Calculated properties

In experiments on unstrained CdSe (zincblende, F-43m), the band gap is 1.7 eV (300 K). WC predicts that zinc blende cadmium selenide (space group F-43m, cubic) (biaxially strained by -3% in the (111) plane) has a calculated direct gap E_g,dir of 0.516 eV. HSE06 gives CdHg3Tl4Cl4 (space group I-42m, tetragonal) a calculated E_gap of 0.00 eV. r2SCAN predicts that AlBN2 (space group P-4m2) (+0.75% shear strain between [100] and [001]) has an average nearest-neighbor distance of 1.691 Å, a shortest B–neighbor distance in the first coordination shell of 1.642 Å and a longest B–X distance (X = first-shell neighbor) of 1.656 Å. PBEsol gives Sc3Au2Pt (space group P4/mmm, tetragonal) a D(E) averaged from about 0.2 eV below to about 0.2 eV above E_F of 0.722 states/eV per atom, a G_VRH of 36.21 GPa, an E_VRH of 99.26 GPa, an elastic modulus C11 of 153.8 GPa, an elastic modulus C12 of 121.6 GPa and an elastic modulus C13 of 109.6 GPa. r2SCAN predicts that Cr8Al3C (space group P422, tetragonal) has a ρ of 6.013 g/cm3, an average nearest-neighbor distance of 2.271 Å, a lattice parameter a of 5.485 Å, a cell length c of 4.671 Å and an average distance from the Cr site to its 12 nearest neighbors of 2.620 Å. Experiment gives SiC (24-layer polytype, R3m) a volume of 10.37 Å³/atom (diffraction). LDA predicts that 4H-silicon carbide has a mean atomic volume of 10.2 Å³ per atom. PBEsol predicts that Mg2CdZn2S5 (space group I-4m2, tetragonal) (biaxially strained by +1.5% in the (001) plane) has a mean atomic volume of 21.8 Å³ per atom. r2SCAN gives Sc2RuCo (space group P4/mmm) a ρ of 6.615 g/cm3, an average nearest-neighbor distance of 2.726 Å, a lattice parameter a of 3.159 Å, a cell length c of 6.287 Å and an average distance from the Co site to its 8 nearest neighbors of 2.720 Å.